At the GGA-PBEsol level, a free-standing 2D crystal of SnPtS4 shows an ionization potential of 6.1 eV.

At the RPBE+D3 level, the (11-20) surface of Cu2InAlO4 in R-3m (4.6 Å film) shows an ionization potential of 4.3 eV.

At the HSE06@PBE level, a free-standing 2D crystal of Ge2SSe in P2_1/m, monoclinic (1L) shows an ionization potential of 5.0 eV. Experimentally, Ge2SSe (alloy, Pnma) has an ionisation energy of 5.6 eV (XPS).

According to HSEsol, a free-standing 2D crystal of Janus SnSSe (1L) (remark: doubtful) has an ionization potential of 6.9 eV.

At the GGA-PBEsol level, the Ge (001) surface (18.7 Å film with H-terminated surfaces) shows an ionization potential of 4.4 eV.

At the GGA-PBEsol level, the Mg2ZnO3 (11-20) surface in P-3m1, trigonal (4.5-Å-thick slab) shows an ionization potential of 4.3 eV.

According to GGA-PBEsol, a free-standing 2D crystal of Si2Ge2H (Br substitution at the outermost H sites) has an ionization potential of 5.2 eV.

According to HSE06@PBE, the baddeleyite-type TaNO (001) surface (7.7-Å-thick slab) has an ionization potential of 7.5 eV.

According to GGA-PBEsol, the CsSrBr3 (001) surface in Pnma, orthorhombic (8.1-Å-thick slab) has an ionization potential of 6.4 eV.

According to LDA, the (001) surface of α-PbF2 in Pnma (15.3 Å film) has an ionization potential of 6.4 eV.

According to PBE+rVV10L, a free-standing 2D crystal of BiSb3Se2Te4 has an ionization potential of 5.1 eV.

According to HSE06@PBE, a free-standing 2D crystal of HgSbSeS2 has an ionization potential of 6.4 eV.

At the LDA level, the (110) surface of AlTaO4 in C2/m (3.6 Å film) shows an ionization potential of 7.6 eV.

At the PBE+D3 level, the InGaS3 (010) surface in Cm, monoclinic (3.8-Å-thick slab) shows an ionization potential of 6.2 eV.

According to HSE06@PBE, a free-standing 2D crystal of In2Ga4Se3S3 in Cm, monoclinic (1L) (remark: doubtful) has an ionization potential of 6.5 eV.

At the rev-vdW-DF2 level, a free-standing 2D crystal of SrBiS2F in P4/nmm, tetragonal (2L) shows an ionization potential of 5.4 eV.

According to HSE06@PBE, the Ga3AlN4 (11-20) surface in P3m1, trigonal (7.9-Å-thick slab) has an ionization potential of 6.6 eV.

At the B3LYP level, the Cs2TiBrICl4 (100) surface in I4mm, tetragonal (7.4-Å-thick slab) shows an ionization potential of 7.1 eV.

At the WC level, a sheet of Hf2TiS6 in C2/m (2 layers) shows an ionization potential of 6.1 eV.

According to GGA-PBE, the BiSi2NbO8 (100) surface in I-4m2, tetragonal (6.9-Å-thick slab) has an ionization potential of 6.7 eV.

According to HSE, a sheet of Bi2Sb2S3Te3 in Cm (1 layer) (remark: doubtful) has an ionization potential of 5.8 eV.

At the vdW-DF-cx level, the GeSiO4 (110) surface in C222_1, orthorhombic (5.1-Å-thick slab) shows an ionization potential of 8.5 eV.

At the HSE06@PBE level, the (11-20) surface of wurtzite InP in P63mc (10.4 Å film) shows an ionization potential of 5.7 eV. Measurements on InP (F-43m) find an ionisation energy of 5.75 eV.

According to LDA, the (010) surface of B2NAs in C2/m (5.3 Å film) has an ionization potential of 5.3 eV.